Q: What does r2SCAN meta-GGA give for tetragonal Th4AlSn (space group I422, No. 97)?
A: The V/N is 29.9 Å^3/atom.

Task: estimate the r2SCAN meta-GGA result for tetragonal NaGaH4 (space group I4_1/a, No. 88).
Answer: formation energy from the elements -0.15 eV atom⁻¹

Task: estimate the Boltzmann equation in PET-OMAD (on a structure that the potential relaxed and DFT didn't) result for orthorhombic MgCl2 (space group Pnnm, No. 58) (temperature: 300).
Answer: mean LTC at room temperature (phonon Boltzmann equation, machine-learned force field) 3.20 W/m·K, highest principal lattice thermal conductivity at room temperature from the Peierls–Boltzmann equation with a machine-learned force field 4.20 W/m·K, phonon thermal conductivity κ_ph in the direction where it is lowest, from the Boltzmann equation with an ML potential at room temperature 2.60 W/m·K, κ_ph anisotropy ratio (max/min, 300 K, MLFF + BTE) 1.58, isotopically pure mean κ_L at room temperature (MLIP, BTE) 3.30 W/m·K and average fractional linewidth Γ/ω at room temperature from the phonon BTE with an ML potential 3.3 %

Task: estimate the DFT (PBEsol) result for Li3Ga2 (space group R-3m).
Answer: λ⟨ω²⟩ 216 meV² and logarithmically averaged phonon energy ħω_log 17.9 meV

Task: estimate the DFT (PBEsol) result for tetragonal Li6BaZn2 (space group P4/mmm, No. 123).
Answer: V/N 22.0 Å^3/atom

Q: What does HSE06 hybrid DFT give for rhombohedral AgBe2AlS4 (space group R3m, No. 160)?
A: The computed band gap is 3.16 eV.

Q: What does DFT (PBEsol) give for orthorhombic YZn2 (space group Imma, No. 74)?
A: The V/N is 19.1 Å^3/atom.

Q: What does DFT (PBEsol) give for tetragonal CaTbBiTe (space group P4/mmm, No. 123)?
A: The formation energy from the elements is -1.26 eV atom⁻¹.

Q: What does DD-RSH-CAM with spin-orbit coupling give for GaAs?
A: The computed band gap is 1.42 eV.
Measurements on it find a band gap of 1.43 eV (bulk).

Task: estimate the an optimally tuned hybrid with spin-orbit coupling result for orthorhombic BiSeI (space group Pnma, No. 62).
Answer: computed band gap 1.67 eV
Measurements on it find an optical gap of 1.29 eV (roughly, at an unstated temperature, by diffuse reflectance, on a single crystal).

Task: estimate the DFT (PBEsol) result for trigonal TiNiP8 (space group P-31c, No. 163).
Answer: formation energy from the elements -0.45 eV atom⁻¹

Q: What does HSE06 hybrid DFT give for rhombohedral Li4BaSb2 (space group R-3m, No. 166)?
A: The computed band gap is 1.03 eV.